First-principles data

| compound | space group | system | theory | result | measured |
|---|---|---|---|---|---|
| Mg4SeTe3 (11-20) surface | P3m1, No. 156 | 11.3 Å film | MACE-MPA-0+D3(BJ) (machine-learned potential) | surface formation energy 0.45 J/m^2 | - |
| Hf | Cmcm, No. 63 | - | PET-OMAD-S (machine-learned potential) | mean atomic volume 21.7 Å^3/atom | Hf (P63/mmc): volume 22.38 Å³/atom (diffraction) |